Task: estimate the PBEsol result for Pt6AgZn [P4/mmm, #123] (-0.5% uniaxial strain along [100]).
Answer: DOS near EF (about ±0.2 eV) 0.774 states/eV per atom, ΔE vs. the undeformed cell 0.149 meV atom⁻¹ and applied uniaxial stress (σ > 0 for tension) -0.658 GPa

Q: What does r2SCAN give for ordered HgSe0.4Te0.6 [R3m, #160] (+1% biaxial strain in the (001) plane)?
A: The ΔE vs. the undeformed cell is 1.585 meV atom⁻¹ and the mean in-plane stress σ∥ (positive = tensile) is 0.750 GPa.

Task: estimate the LDA result for C40 niobium disilicide.
Answer: calculated bandgap 0.00 eV
In the lab, NbSi2 (P6422) shows a band gap of 0 eV (a metal, no gap).

Task: estimate the PET-MAD-S 1.6 (machine-learned potential) result for Pb3Sn2ZnSe6 [P4mm, #99].
Answer: formation enthalpy -0.52 eV/atom

Task: estimate the r2SCAN result for PtZn2 [Fm-3m, #225].
Answer: calculated bandgap 0.00 eV

Task: estimate the PBEsol result for LiAgF4 [P21/c, #14] (+4.5% uniaxial strain along [100], other dimensions held) (remark: doubtful).
Answer: electron band mass 3.77 m_0

Task: estimate the PBEsol result for Sn2Si3 [C2/m] (on the lattice of Ge2Si3).
Answer: DOS near EF (about ±0.2 eV) 0.104 states/eV per atom

Q: What does PW91 give for ordered Cd0.5Hg0.5Te0.875Se0.125 [P3m1, #156]?
A: The calculated bandgap is 0.16 eV.

Task: estimate the SevenNet-l3i5 (machine-learned potential) result for Li2VNbO6 [P4/m, #83].
Answer: atomic volume 10.9 Å³ per atom

Q: What does PBEsol give for Ba2MnFeO6 [P4/mmm, #123] (+1% biaxial strain in the (001) plane)?
A: The a-axis lattice constant is 3.926 angstrom, the length of lattice vector c is 7.713 angstrom, the volumetric mass density is 6.726 g/cm^3, the average nearest-neighbor distance is 2.103 angstrom, the minimum first-shell distance around Ba is 2.751 angstrom and the maximum first-shell bond length around barium is 2.776 angstrom.

Task: estimate the GW (G0W0 from PBE) result for ordered Si0.875Ge0.125 [P-43m, #215].
Answer: calculated bandgap 0.89 eV

Task: estimate the PBE+D3(BJ) result for gold dioxide [Cmcm, #63] (-1.6% uniaxial strain along [100]).
Answer: atomic volume 13.9 Å³ per atom

Q: What does r²SCAN+D3(BJ) give for ZrPtS4 [P2/m, #10] (-0.75% biaxial strain in the (100) plane)?
A: The electron band mass is 0.44 m_0.

Task: estimate the PBE result for Pb4SSeTe2 [P2/m] (remark: doubtful).
Answer: electron band mass 0.14 m_0

Q: What does r²SCAN+D3(BJ) give for ordered ZnSn0.5Ge0.5N2 [Pc, #7]?
A: The atomic volume is 12.2 Å³ per atom.

Task: estimate the PBEsol result for 2H-copper aluminum oxide [P63/mmc, #194] (+2.4% biaxial strain in the (0001) plane).
Answer: lattice strain perpendicular to the (0001) planes -0.788 %

Task: estimate the LDA result for BaSn3O4 [Cm].
Answer: electron band mass 0.50 m_0

Q: What does PET-OMAD-S (machine-learned potential) give for PdPtGeSi [Pm] (+1% biaxial strain in the (001) plane)?
A: The atomic volume is 15.5 Å³ per atom.

Task: estimate the r²SCAN+rVV10 result for RuRh2Co2 [I4/mmm, #139].
Answer: DOS near EF (about ±0.2 eV) 1.003 states/eV per atom, near-EF spin polarization -30.89 % and largest local magnetic moment (spin contribution) 1.994 Bohr magnetons

Task: estimate the PBEsol result for low-temperature 2H-barium manganite (+1% uniaxial strain along [0001], other dimensions held).
Answer: average nearest-neighbor distance 2.071 angstrom, minimum first-shell distance around Ba 2.762 angstrom and maximum first-shell bond length around barium 2.879 angstrom

Q: What does rVV10 give for molybdenum trioxide-II (+0.8% uniaxial strain along [010]) (remark: without LO-TO splitting)?
A: The ω_max(Γ) is 993 1/cm.
Measurements on unstrained MoO3 (α, orthorhombic, Pnma) find a highest zone-centre phonon of 995 cm⁻¹ (powder, Raman-active modes only, Raman scattering).

Task: estimate the LDA+SOC result for hcp rhenium.
Answer: calculated bandgap 0.00 eV
When it is measured, the band gap is 0 eV (a metal, no gap).

Q: What does PBEsol give for AuCrO2 [R-3m, #166] (remark: not the ground state)?
A: The atomic volume is 11.8 Å³ per atom.

Q: What does PBE give for LuAg2 [I4/mmm]?
A: The a-axis lattice constant is 3.676 angstrom, the length of lattice vector c is 9.193 angstrom, the volumetric mass density is 10.45 g/cm^3 and the average nearest-neighbor distance is 3.007 angstrom.
As measured, LuAg2 (I4/mmm) has a = 3.628, c = 9.113 Å (MoSi2 type).

Task: estimate the PBEsol result for Co5Ni2SiGe3 [P-6m2].
Answer: formation enthalpy -0.28 eV/atom

Q: What does Stillinger-Weber (force field) give for ordered HgS0.5Se0.5 [R3m, #160]?
A: The atomic volume is 26.6 Å³ per atom.

Task: estimate the PBEsol result for orthorhombic platinum silicide.
Answer: a-axis lattice constant 5.585 angstrom, b lattice parameter 3.608 angstrom, length of lattice vector c 5.913 angstrom, volumetric mass density 12.44 g/cm^3 and average nearest-neighbor distance 2.422 angstrom
In experiments on it, a = 5.595, b = 3.603, c = 5.932 Å (diffraction, on the paper's own axes) and the density is 12.394 g/cm³ (MnP type, X-ray density).

Q: What does HSE06@PBE give for ordered Mg0.5Zn0.5O [Cm, #8] (-1.5% biaxial strain in the (001) plane)?
A: The calculated smallest direct gap is 3.755 eV.
Experimentally, Mg0.5Zn0.5O (alloy, P63mc) has a band gap of 4.5 eV (film).

Q: What does LDA give for boron nitride [P-6m2, #187] (+1% uniaxial strain along [11-20])?
A: The ΔE vs. the undeformed cell is 2.304 meV atom⁻¹ and the applied uniaxial stress (σ > 0 for tension) is 8.733 GPa.

Task: estimate the PBEsol result for Hf2ZrMoN4 [P3m1] (at 7.5 GPa).
Answer: volume change -2.615 %

Task: estimate the PBEsol result for BaPbZr2O6 [Pmm2, #25] (+1.5% biaxial strain in the (100) plane).
Answer: ΔE vs. the undeformed cell 5.120 meV atom⁻¹ and mean in-plane stress σ∥ (positive = tensile) 3.758 GPa

Task: estimate the PET-OMat-S (machine-learned potential) result for SrAl2ZrO6 [R32] (remark: without LO-TO splitting).
Answer: ω_max(Γ) 757 1/cm